Simulation summary

- GdAl0.875Sc0.125O3 (Pnma), random alloy: r²SCAN atomic volume 11 Å3/atom
- tetragonal PdF₂: r²SCAN atomic volume 14 Å3/atom [expt.: volume 13.87 Å³/atom (diffraction)]